First-principles data

Experiment gives unstrained ZnSiP2 (chalcopyrite, I-42d) a smallest direct gap of 2.96 eV (298 K, at Gamma). According to HSE06, ZnSiP2 (Pna2_1, No. 33) (ε = +1.5% along [100], all other strain components zero) has a theoretical smallest valence-to-conduction band gap at the same k-point of 2.437 eV, a median photon energy hν for optical transitions of 5.479 eV, an energy difference ΔE with respect to the unstrained lattice of 2.305 meV per atom and a stress along the uniaxial loading direction (positive for tension) of 2.589 GPa.
At the HSE06 level, Ag6SbNbS8 (P-4m2) shows a theoretical smallest valence-to-conduction band gap at the same k-point of 2.751 eV.
Experimentally, PtS (tetragonal, B17, P42/mmc) has a band gap of 0.64 eV (polycrystal, thermal gap, p-type). According to CAM-B3LYP, PtS (P4_2/m, No. 84) (biaxially strained by -1% in the (100) plane) has a theoretical smallest valence-to-conduction band gap at the same k-point of 4.242 eV.
At the HSE06+D3 level, C8H20Cu2I2N4S4 (P-1, No. 2) shows a theoretical smallest valence-to-conduction band gap at the same k-point of 3.326 eV.
As measured, GaCsSe3 (P21/c) has an optical gap of 2.17 eV (at an unstated temperature, by diffuse reflectance, on a powder). According to HSE06, GaCsSe3 (Cc, No. 9) (remark: doubtful: the k-points may have missed a band edge, or a crossing of bands) has a theoretical smallest valence-to-conduction band gap at the same k-point of 2.892 eV.
At the HSE06+D3(BJ) level, C10H12N2 (Cc, No. 9) (at 2 gigapascals) shows a theoretical smallest valence-to-conduction band gap at the same k-point of 3.906 eV.
According to r²SCAN, Cs2InBiI6 (R3) (remark: doubtful) has a theoretical smallest valence-to-conduction band gap at the same k-point of 0.861 eV.
At the r2SCAN+rVV10 level, C5RuSe5 (C2/c, No. 15) shows a theoretical smallest valence-to-conduction band gap at the same k-point of 1.374 eV.